LaLuAl2O6 (P-3m1); PBEsol; volume: 12.3 Å³/atom
hexagonal ZnS (P6<sub>3</sub>mc, #186), +1.2% [11-20] uniaxial strain; PBEsol; mean electron mass: 0.17 m_e; vs experiment: unstrained ZnS (phase not stated): electron mass 0.27 m_e
monoclinic Ge<sub>2</sub>ZrSnO<sub>6</sub> (Pm, #6); PBEsol; energy of formation: -1.88 eV/atom
CuBSSe (Cc), +1.6% biaxial strain in the (100) plane; sX-LDA; computed band gap: 2.36 eV
tetragonal V<sub>5</sub>BaO<sub>8</sub> (P4/m, #83); HSE06; density of states within about 0.4 eV of the Fermi level: 0.159 states/eV per atom
orthorhombic Ru<sub>3</sub>Al<sub>2</sub>NiPt<sub>4</sub> (Amm2, #38); MACE-MPA-0 (machine-learned potential) (remark: without LO-TO splitting); top optical phonon: 273 cm-1
rock-salt SnTe, +1.5% [111] uniaxial strain; PBEsol; reflectance at 589 nm: 72.83 %; refractive index at 589 nm: 3.182; extinction coefficient at 589 nm: 5.417; refractive index at 193 nm: 1.476; extinction coefficient at 193 nm: 2.123; vs experiment: unstrained SnTe (rock salt, Fm-3m): refractive index 6.5 (300 K)
AuCrS2 (gold chromium sulfide) (P2/c); PET-OMat-S (machine-learned potential) (remark: not the ground state); energy of formation: -0.48 eV/atom
rhombohedral WTl<sub>3</sub>O<sub>3</sub>F<sub>3</sub> (R3, #146), at 4 GPa; PBEsol; volume: 16.5 Å³/atom
triclinic C<sub>12</sub>H<sub>12</sub>N<sub>2</sub>Te<sub>2</sub> (P-1, #2); rVV10; volume: 11.3 Å³/atom; vs experiment: volume 11.63 Å³/atom (93 K, diffraction)
LiScO2 (R-3m); r2SCAN; volume: 12.5 Å³/atom
rhombohedral CaS<sub>2</sub>C<sub>2</sub>O<sub>6</sub>F<sub>6</sub> (R-3, #148), (0001) biaxial strain, ε = -1.2%; r2SCAN+D3(BJ) (remark: doubtful: the pseudopotential, basis or grid may have caused an error); lattice constant a: 5.177 Å; lattice constant c: 31.39 Å; density: 2.313 g/cm³; vs experiment: unstrained CaS2C2O6F6 (R-3): a = 5.605 Å (synchrotron X-ray powder diffraction)
triclinic C<sub>10</sub>H<sub>8</sub>BCl<sub>2</sub>N<sub>2</sub> (P-1, #2); r2SCAN+D3(BJ); bulk modulus: 12 GPa
monoclinic C<sub>6</sub>FI<sub>2</sub>N<sub>3</sub>O<sub>6</sub> (C2, #5), -1% [001] uniaxial strain; HSE06+D3; lattice constant a: 11.13 Å; lattice constant b: 8.770 Å; lattice constant c: 6.311 Å; density: 2.618 g/cm³; mean distance to the nearest neighbour: 1.372 Å; shortest distance from F to its first shell of neighbours: 1.315 Å
NiPt6In (P4/mmm), +1% biaxial strain in the (100) plane; WC; density of states within about 0.2 eV of the Fermi level: 1.315 states/eV per atom
tetragonal Al<sub>12</sub>Cu<sub>2</sub>LaSr (I4/mmm, #139); PET-OMAD-S (machine-learned potential) (remark: without LO-TO splitting); top optical phonon: 398 cm-1
VPO5 (P42/mbc); r2SCAN; lattice constant a: 9.093 Å; lattice constant c: 8.649 Å; density: 3.008 g/cm³; mean distance to the nearest neighbour: 1.539 Å; shortest distance from V to its first shell of neighbours: 1.561 Å; longest distance from V to its first shell of neighbours: 1.561 Å; vs experiment: a = 9.055, c = 8.608 Å (powder X-ray diffraction)
La2Al (Pnma); mBEEF; volume: 30.1 Å³/atom
trigonal GaAl<sub>6</sub>ScAs<sub>8</sub> (P3m1, #156); r2SCAN; computed band gap: 1.22 eV
cubic Mn<sub>2</sub>Sc (Fd-3m, #227); HSE06 (remark: doubtful: the cell isn't fully relaxed); energy of formation: 0.47 eV/atom
cubic Bi<sub>2</sub>PbGa (Fm-3m, #225); LAK; volume: 32.4 Å³/atom
tetragonal Nb<sub>2</sub>ZrCaO<sub>8</sub> (I-4m2, #119); HSE06; lattice constant a: 7.141 Å; lattice constant c: 6.486 Å; density: 4.469 g/cm³; mean distance to the nearest neighbour: 1.898 Å
VNiSb (P63/mmc); HSE06; net moment: 0.61 μB/atom
tetragonal Mn<sub>8</sub>Ge (I4/mmm, #139), (001) biaxial strain, ε = +0.8%; r2SCAN; lattice constant a: 7.510 Å; lattice constant c: 3.472 Å; density: 8.684 g/cm³; mean distance to the nearest neighbour: 2.362 Å; shortest distance from Mn to its first shell of neighbours: 2.326 Å; longest distance from Mn to its first shell of neighbours: 2.660 Å
tetragonal CdPb<sub>3</sub>Se<sub>4</sub> (P4/mmm, #123), (100) biaxial strain, ε = +2%; MACE-MPA-0 (machine-learned potential); volume: 29.3 Å³/atom
trigonal Zn<sub>2</sub>Ag<sub>2</sub>Sr<sub>3</sub>As<sub>4</sub> (P-3m1, #164), in the Sr<sub>3</sub>Ag<sub>2</sub>Zn<sub>2</sub>P<sub>4</sub> lattice; r2SCAN; density of states within about 0.4 eV of the Fermi level: 0.086 states/eV per atom
monoclinic C<sub>10</sub>H<sub>10</sub>Br<sub>6</sub>IN<sub>2</sub>P (C2/m, #12), at 3 GPa; DD-r2SCANH; computed band gap: 2.22 eV
trigonal K<sub>6</sub>OSe<sub>2</sub> (P-3m1, #164); HSE06+BSE; median energy of the optical transitions: 5.000 eV
cubic MnCaBa<sub>2</sub>O<sub>6</sub> (Fm-3m, #225); r2SCAN; lattice constant a: 8.250 Å; density: 5.509 g/cm³; mean distance to the nearest neighbour: 2.112 Å
Hf2IrSi2 (P4/mbm); PET-OMat-S (machine-learned potential); shear modulus (Hill average): 101.7 GPa; Young's modulus (Hill average): 256.1 GPa; elastic constant C11: 315.2 GPa; elastic constant C12: 147.2 GPa; elastic constant C13: 114.2 GPa; elastic constant C33: 240.2 GPa
triclinic BeLi<sub>2</sub>SiTe<sub>4</sub> (P1, #1), (001) biaxial strain, ε = +1.5%; PBEsol; volume: 28.7 Å³/atom
tetragonal UCs<sub>2</sub>O<sub>4</sub> (I4/mmm, #139); r2SCAN; volume: 20.7 Å³/atom